{"compound": "PtPdSi2", "space_group": "Pmc21", "method": "LDA", "heat of formation [eV/atom]": -0.7}
{"compound": "GeTe", "system": "sheet", "method": "r²SCAN", "lowest zone-center optical phonon frequency (negative if imaginary) [cm⁻¹]": 61.04}
{"compound": "ordered Ta0.5Nb0.5Co3", "space_group": "P4/mmm, #123", "system": "at 16 GPa", "method": "GGA-PBEsol", "N(E) within ~0.2 eV of E_F [states/eV per atom]": 0.826}
{"compound": "PdTiSi2", "space_group": "P4/mmm, #123", "method": "GGA-PBE", "heat of formation [eV/atom]": -0.5}
{"compound": "ZnCd2SeTe2", "space_group": "P3m1, #156", "system": "-0.8% biaxial strain in the (10-10) plane", "method": "GGA-PBE", "calculated bandgap energy [eV]": 0.2}
{"compound": "Co3CuGa", "space_group": "P213", "method": "GGA-PBE", "cell volume per atom [Å3/atom]": 12}
{"compound": "Bi3La5", "space_group": "P6_3/mcm, #193", "method": "SCAN", "remark": "doubtful", "N(E) within ~0.4 eV of E_F [states/eV per atom]": 0.963}
{"compound": "ordered InP0.375As0.625", "space_group": "Amm2, #38", "method": "PET-OMat-S (machine-learned potential)", "bulk modulus B_0 [GPa]": 52}
{"compound": "GeBi3SbS7", "space_group": "P3m1, #156", "method": "r²SCAN", "remark": "doubtful: it includes the strain energy of another functional's geometry", "heat of formation [eV/atom]": -0.3}
{"compound": "In2NAs", "space_group": "P-4m2, #115", "method": "PET-OMat-S (machine-learned potential)", "cell volume per atom [Å3/atom]": 22}
{"compound": "ZnEuSi", "space_group": "Immm, #71", "system": "+1.6% biaxial strain in the (100) plane", "experiment": "unstrained ZnEuSi (P63/mmc): volume 23.02 Å³/atom (diffraction)", "method": "PET-OMat-S (machine-learned potential)", "cell volume per atom [Å3/atom]": 23}
{"compound": "Li3AgSe2", "space_group": "R-3m, #166", "method": "GGA-PBE", "harmonic mean of the directional hole effective masses [m₀]": 0.595}